Calculated properties

We ran r2SCAN on rhombohedral Hf4WSi5 (R-3m) (P = 6 GPa) and found that its lattice constant a is 3.678 Å, its lattice constant c is 45.00 Å, its density is 9.808 g/cm³, its mean distance to the nearest neighbour is 2.586 Å, its shortest distance from Hf to its first shell of neighbours is 2.630 Å and its longest distance from Hf to its first shell of neighbours is 2.636 Å.
We ran PET-MAD-S 1.6+D3(BJ) (machine-learned potential) on trigonal Mo2S3Se (P-3m1) and found that its volume is 18.5 Å³ per atom.
We ran SevenNet-0 (machine-learned potential) on rhombohedral In5Al3P8 (R3m) (R3m chemical order, 25% hetero-pairs) and found that its bulk modulus is 65 GPa.
When orthorhombic W3Nb5 (Cmm2) is calculated with PBEsol, the volume is 16.7 Å³ per atom.
We ran TPSS on Ti2Cd (I4/mmm) and found that its volume is 18.0 Å³ per atom. Experimentally, it has a volume of 18.36 Å³/atom (diffraction).
When Ruddlesden–Popper Sr4Ti3O10 (uniaxially strained by +1.6% along [100], zero transverse strain) is calculated with PBEsol (remark: doubtful), the hole mass (harmonic mean over directions) is 1.481 m_e.
We ran PBE on monoclinic SbAl5P3As3 (Cm) and found that its mean distance from the Sb site to its 4 nearest neighbours is 2.734 Å.
We ran PBE on rhombohedral NaLiNb2O6 (R3) (uniaxial strain ∥ [0001]: +3%) and found that its hole mass (harmonic mean over directions) is 2.886 m_e, its energy relative to the unstrained cell is 4.788 meV/atom and its uniaxial stress, positive in tension is 4.610 GPa.
We ran PBEsol on trigonal Mg4S2SeTe (P3m1) and found that its mean electron effective mass is 0.22 electron masses.
We ran PBE on orthorhombic Na6Cl5Br (Cmmm) and found that its static dielectric constant is 6.7.
We ran PBEsol on FeCoSn2 (P6/mmm) and found that its lattice constant a is 5.208 Å, its lattice constant c is 8.564 Å, its density is 8.723 g/cm³ and its mean distance to the nearest neighbour is 2.581 Å.
We ran PBE on CaZrSn2Si2 (Imm2) (on the lattice of CaZrGe2Si2) and found that its mean distance to the nearest neighbour is 2.633 Å and its mean distance from the Sn site to its first shell of neighbours is 2.524 Å.